| compound | symmetry | system | observed | method | remark | result |
|---|---|---|---|---|---|---|
| PtPdSe4 | C2/m, #12 | +1.5% biaxial strain in the (100) plane | - | vdW-DF-cx | - | DOS near EF (about ±0.2 eV) 0.360 states/eV per atom |
| Li2CdGeSe2Te2 | C2, #5 | - | - | PBEsol | without LO-TO splitting | highest-frequency Γ mode without LO–TO splitting 377 cm⁻¹ |
| HfTe | P63mc, #186 | - | - | r2SCAN | - | computed band-gap energy 0.00 eV |
| CaPdZnGe | R3m, #160 | - | - | LDA | - | DOS near EF (about ±0.2 eV) 0.409 states/eV per atom; average Fermi velocity 5.888 10⁵ m/s |
| Hf2TiNbGe2 | P-4m2, #115 | - | - | PET-OMat-S (machine-learned potential) | - | heat of formation -0.66 eV atom⁻¹ |
| Mo5Al | Cmmm, #65 | - | - | PET-MAD-S 1.6 (machine-learned potential) | - | mean atomic volume 15.4 Å3/atom |
| Fr2MnCl6 | Fm-3m, #225 | - | - | PBEsol+U | - | net magnetization 0.33 Bohr magnetons per atom |
| InSc3Ag2 | P4/mmm, #123 | - | - | LDA | - | DOS near EF (about ±0.4 eV) 0.969 states/eV per atom |
| BaMg3Te4 | P63/mmc | - | - | LDA | - | mean atomic volume 28.3 Å3/atom |
| bismuth indate | R3c, #161 | - | BiInO3 (Pna21): volume = 13.99 Å³/atom (diffraction) | PBEsol | - | mean atomic volume 14.3 Å3/atom |
| MgYZn4 | Immm, #71 | - | - | PBEsol | - | lowest optical phonon frequency at Γ (imaginary shown as negative) -71.45 cm⁻¹ |
| Cu2HgSiSTe2Se | Cm, #8 | +1.2% shear strain between [001] and [010] | - | r2SCAN | - | energy relative to the unstrained structure 0.297 meV atom⁻¹; τ_shear 0.324 GPa |
| MgBeGe2P4 | I-4, #82 | +2% biaxial strain in the (110) plane, other dimensions held | - | HSE06 | - | computed band-gap energy 1.77 eV |
| AgCuIn2S4 | I-4, #82 | - | - | MACE-MPA-0 (machine-learned potential) | - | highest Γ-point phonon frequency of the simulation cell 299.0 cm⁻¹ |
| half-Heusler TaIrSn | - | - | smallest direct gap = 2.4 eV (powder, diffuse reflectance) | LDA | - | computed smallest valence-to-conduction band gap at the same k-point 1.484 eV |
| CuIn2 | Fm-3m, #225 | - | - | TM | - | heat of formation -0.01 eV atom⁻¹ |
| Ga7P4Sb3 | R3m | - | - | optB88-vdW | doubtful: it includes the strain energy of another functional's geometry | heat of formation -0.23 eV atom⁻¹ |
| Hf2N2Se | P63/mmc, #194 | - | - | HSE06 | - | mean atomic volume 14.9 Å3/atom |
| gallium(II) oxide | Imm2, #44 | +1% uniaxial strain along [010] | - | BLYP | - | mean electronic dielectric constant ε∞ 4.391; long-wavelength refractive index n∞ averaged over polarisation directions 2.095 |
| LuH2Cl | R-3m, #166 | - | - | optPBE-vdW | without LO-TO splitting | highest-frequency Γ mode without LO–TO splitting 1338 cm⁻¹ |
| BaZnTe2O7 | Ama2 | -1% biaxial strain in the (001) plane | - | r2SCAN | - | lowest optical phonon frequency at Γ (imaginary shown as negative) 59.78 cm⁻¹ |
| La6As2SbBi3 | C2/m, #12 | - | - | r2SCAN | - | mean atomic volume 34.2 Å3/atom |
| Y6BiO12 | R-3, #148 | -1.5% biaxial strain in the (11-20) plane | - | PBEsol | - | DOS near EF (about ±0.4 eV) 0.556 states/eV per atom; energy relative to the unstrained structure 4.719 meV atom⁻¹; mean in-plane stress (negative in compression) -3.771 GPa |
| LaCo2SiGe | I4mm, #107 | - | - | r2SCAN | - | mean atomic volume 16.5 Å3/atom |